Computed values

CaSnO3 (R-3) by r2SCAN, at 300 K with vibrations → r2SCAN volume at 300 K including vibrational effects 13.51 Å³ per atom [lab value: volume = 13.29 Å³/atom (diffraction)]
YMnAl (0 1 3) (Imma) by r2SCAN → WF 3.68 eV
ScRhTe (F-43m), light: 520, lifetime: 1, gap: G0W0, bands: semilocal by AMSET (on r2SCAN's bands) → electron mobility in the cell 178.3 cm²/Vs, μh in the photovoltaic cell 300.5 cm²/Vs
zinc-blende AlP (F-43m) by diffusion Monte Carlo on cohesion (with LDA's fixed nodes) → DMC cohesive energy 4.23 eV atom⁻¹ [lab value: cohesive energy = 197.6 kcal/mol, or 4.284 eV per atom (atomization energy per formula unit)]
orthorhombic calcium hafnate (0 0 1) (Pnma) by r2SCAN → specific surface energy 1.42 J m⁻²
CuZn2InSe4 (I-42m), light: 638, lifetime: 1, gap: HSE06, bands: semilocal, hole mobility: 5.7 by a photovoltaic cell's simulation (drift-diffusion from r2SCAN+rVV10 and HSE06, with an input set by hand) (remark: with an input set by hand) → laser power converter efficiency at a wavelength of 638 nm 40.8 %, open-circuit voltage under 638 nm laser illumination 1.04 V, short-circuit responsivity under a 638 nm laser 502 mA/W, fill factor under 638 nm laser illumination 78 %
K4MnF6 (R-3c) by r2SCAN+U → crystallographic density Dx 2.89 g/cc, signed distance to the hull of all other phases (positive above) 8 meV per atom
MgGaAlS4 (I-4) by r2SCAN+rVV10 → average volume per atom 21.8 Å³ per atom
LiZnSb (F-43m) by r2SCAN, for one domain at 0 K → absolute value of the piezoelectric charge constant d33 along the c axis 0.0 pC/N
Tl4SeI2 (Cmce), (131) surface by r2SCAN+rVV10 (remark: perhaps lowered by a distortion) → specific surface energy 0.20 J m⁻²
Nb4FeP (P4/mcc), double counting: fixed, bands: pbesol, kelvin: 600 by PBEsol+DMFT at 600 K with a fixed double counting, paramagnetic → energy gap from paramagnetic DMFT 0.0 eV, DMFT mass enhancement 1/Z 1.15, electronic specific heat coefficient γ per formula unit from dynamical mean-field theory 17.4 mJ/(mol K²), maximum persistent local moment μ_loc (one Cartesian component, paramagnetic DMFT) 0.25 Bohr magnetons, largest equal-time local moment along one axis in DMFT 1.78 Bohr magnetons
Ti6PtAu (Pm-3) by r2SCAN → enthalpy of formation -0.54 eV atom⁻¹